Computed values

the magnesium cadmium sulfide Mg<sub>5</sub>CdS<sub>6</sub> in C2/m, No. 12 was studied in HSE06 hybrid DFT, where its computed VBM–CBM gap equals 3.07 eV.
Within HSE06 hybrid DFT, the magnesium zinc oxide MgZnO<sub>2</sub> in P-4m2, No. 115 (under 15 GPa) is found to have a computed smallest direct gap of 4.032 eV. In experiments on MgZnO2 (alloy, P63mc), the band gap is 4.5 eV (film).
spinel CdRh<sub>2</sub>O<sub>4</sub> (same cell size and shape as ZnRh<sub>2</sub>O<sub>4</sub>) was studied in r2SCAN meta-GGA, where its average distance from each atom to its closest neighbor equals 2.013 Å and its average distance from the Cd site to its 4 nearest neighbors equals 2.085 Å.
FrBe2BO3F2 in R32 was studied in r2SCAN meta-GGA, where its atomic volume equals 14.1 Å³ per atom.
Within DFT-LDA, Ga3TeSe2 in Cm is found to have an electron effective mass m* of 0.10 m₀.
Y<sub>4</sub>AsBi<sub>3</sub> in Cmmm, No. 65 was studied in PET-MAD-S 1.6 (machine-learned potential), where its formation energy per atom equals -1.28 eV per atom.
the tantalum niobium cobalt silicide TaNbCo<sub>2</sub>Si<sub>2</sub> in P-4m2, No. 115 (ε<sub>biax</sub> = -0.75% in the (001) plane) was studied in DFT (PBEsol) (remark: without LO-TO splitting), where its highest-frequency Γ mode without LO–TO splitting equals 374 cm^-1.
Within PBEsol+DMFT, NbBSe in R-3m, No. 166 (+0.75% uniaxial deformation along [1-100]) is found to have a maximum long-time d-shell magnetic moment in the paramagnetic phase of 0.090 Bohr magnetons, a largest instantaneous d-shell magnetic moment of 1.681 Bohr magnetons and a quasi-particle mass in units of the bare band mass of 1.056.
ScLa<sub>2</sub>Ga<sub>3</sub> intermetallic in P4/mmm, No. 123 was studied in DFT (PBEsol), where its formation energy per atom equals -0.59 eV per atom.
Within r2SCAN meta-GGA, AcAgOSe in P4/nmm, No. 129 ((110) in-plane biaxial strain of +1.5%, no out-of-plane cell relaxation) (remark: without LO-TO splitting) is found to have a highest-frequency Γ mode without LO–TO splitting of 418 cm^-1.
Within r2SCAN meta-GGA, Ta<sub>3</sub>Rh<sub>5</sub> intermetallic in Cmmm, No. 65 (ε<sub>biax</sub> = +1.6% in the (001) plane) (remark: without LO-TO splitting) is found to have a highest-frequency Γ mode without LO–TO splitting of 206 cm^-1.
Within optPBE-vdW, NbAgNi4 in F-43m is found to have a computed VBM–CBM gap of 0.00 eV.